First-principles data

Task: estimate the HSE06 result for In2PAs (P3m1, No. 156).
Answer: calculated energy band gap 0.84 eV

Q: What does HSE03 give for NbO (Pm-3m, No. 221) (under 7.5 GPa)?
A: The calculated energy band gap is 0.00 eV.
Measurements on NbO (Pm-3m) at ambient pressure find a band gap of 0 eV (a metal, no gap).